{"compound": "2H delafossite AlAuO2", "system": "(0001) plane strained biaxially by +1%, remaining dimensions unchanged", "method": "SevenNet-0 (machine-learned potential)", "strain-induced change in total energy [meV atom⁻¹]": 2.489, "⟨σ_∥⟩ (tension positive) [GPa]": 3.408}
{"compound": "AlSi2NbO8", "space_group": "I-4m2", "method": "LDA", "calculated E_g (direct) [eV]": 3.397}
{"compound": "tetragonal Ge2ZrSnO6", "space_group": "I4mm", "method": "HSE06@PBE", "calculated bandgap energy [eV]": 2.99}
{"compound": "hexagonal PtLi", "space_group": "P-6m2", "method": "WC", "atomic volume [A^3/atom]": 13.6, "experiment": "volume 13.62 Å³/atom (diffraction)"}
{"compound": "Ba2ZrPbO6", "space_group": "P4/mmm", "system": "-1% biaxial strain in the (110) plane", "method": "vdW-DF-C09", "calculated bandgap energy [eV]": 1.18}
{"compound": "tetragonal Zr3HfS8", "space_group": "P-4m2", "method": "HSE06@PBE", "calculated E_g (direct) [eV]": 1.939}
{"compound": "monoclinic CaMgCl4", "space_group": "P2/m", "method": "PBE+D3(BJ)", "E_f [eV per atom]": -2.24}
{"compound": "monoclinic LuYSi2O7", "space_group": "C2", "system": "ε_[001] = -1.6%, uniaxial", "method": "PBEsol", "directionally averaged hole effective mass (harmonic mean) [m_0]": 2.369, "strain-induced change in total energy [meV atom⁻¹]": 1.359, "uniaxial stress σ (positive in tension) [GPa]": -1.965}